Calculated properties

According to DFT-LDA, rock-salt LiCl(110) (#225) (t_film = 5.4 Å) has a VBM depth below vacuum of 6.47 eV.

At the PBE+rVV10L level, a sheet of In3Al2GaSe6 (remark: doubtful) shows a VBM depth below vacuum of 5.92 eV.

Experimentally, GeS (orthorhombic (GeS-type, Pnma)) has an ionisation energy of 5.7 eV (photoemission). According to HSE06@PBE, a nanosheet of orthorhombic GeS (#62) (1L) has a VBM depth below vacuum of 5.35 eV.

At the optB88-vdW level, ilmenite NaSbO3(11-20) (#148) (t_film = 10.7 Å) shows a VBM depth below vacuum of 7.30 eV.

When CuInSe2 (I-42d) is measured, the ionisation energy is 5.65 eV (single crystal, (011) face, photoelectron spectroscopy). At the GGA-PBE level, α-CuInSe2(110) (t_film = 6.1 Å) shows a VBM depth below vacuum of 5.18 eV.

In experiments on Li3Sb (α, Na3As type, P63/mmc), the ionisation energy is 3.9 eV (photoemissive threshold). At the DFT-LDA level, Li3Sb(11-20) (#194) (t_film = 9.1 Å) shows a VBM depth below vacuum of 4.19 eV.

At the optB88-vdW level, a nanosheet of InGaSeTe (#160) (2 ML) (remark: doubtful) shows a VBM depth below vacuum of 5.00 eV.

At the PBE+D3(BJ) level, a (110) slab of Na2Te (around 8 angstroms thick, outermost sodium swapped out for lithium) shows a VBM depth below vacuum of 4.99 eV.

According to GGA-PBEsol, a nanosheet of ordered GeSe0.5S0.5 has a VBM depth below vacuum of 4.73 eV.

Measurements on AlN (P63mc) find an ionisation energy of 9.5 eV (air-exposed epitaxial film, unchanged after sputter and anneal, synchrotron ARUPS). At the HSE06@PBE level, AlN(11-20) (t_film = 9.4 Å) shows a VBM depth below vacuum of 6.76 eV.

At the GGA-PBE level, an indium dopant on a molybdenum site in a sheet of ordered W0.5Mo0.5S2 (+1% in-plane biaxial strain, 25% In doping) shows a VBM depth below vacuum of 5.48 eV.

According to PBE0@PBE, a nanosheet of litharge (PbO) (2 ML) has a VBM depth below vacuum of 5.39 eV.

At the r²SCAN+rVV10 level, CuPt-ordered Ga0.5Al0.5As(11-20) (#160) (t_film = 8.0 Å) shows a VBM depth below vacuum of 5.46 eV.

According to GGA-PBE, a (11-20) film of CsRbI2 (about 11 Å thick ({110} on the underlying cubic axes)) has a VBM depth below vacuum of 5.22 eV.

According to TPSS, a (100) film of Ga2PAs (about 8 Å thick ({11-20} on the underlying hexagonal axes), with N for the outermost As) has a VBM depth below vacuum of 5.37 eV.

According to GGA-PBE, the (001) facet of cerussite (PbCO3) (#62) (t_film = 4.3 Å) has a VBM depth below vacuum of 5.78 eV.

At the GGA-PBEsol level, an antimony dopant on a germanium site in a sheet of GeTiO3 (substituted fraction x = 1/6) (remark: doubtful) shows a VBM depth below vacuum of 3.68 eV.

At the revTPSS level, chalcopyrite LiInSe2(110) (#122) (t_film = 8.4 Å) shows a VBM depth below vacuum of 6.09 eV.

At the DFT-LDA level, Al2CO(100) (#46) (t_film = 7.9 Å) shows a VBM depth below vacuum of 5.13 eV.

At the AM05 level, the (010) surface of ZrO2 (Pnma) (5.1 Å film) shows a VBM depth below vacuum of 5.57 eV.

Measurements on the (110) surface of GaP (F-43m) find an ionisation energy of 5.98 eV (single crystal, (110) face, 1x1 surface). According to GGA-PBEsol, GaP(110) (t_film = 7.8 Å) has a VBM depth below vacuum of 5.40 eV.

When SiO2 (amorphous) is measured, the ionisation energy is 9.4 eV. At the r²SCAN+D4 level, the (001) surface of alpha-cristobalite SiO2 (P43212) (5.3 Å film) shows a VBM depth below vacuum of 8.05 eV.

At the PBE+D3(BJ) level, a nanosheet of 1T-HfS2 (5 ML) shows a VBM depth below vacuum of 6.25 eV.

At the GGA-PBE level, the (001) surface of diamond-cubic Ge (Fd-3m) (7.1 Å film, hydrogen-capped) shows a VBM depth below vacuum of 4.94 eV.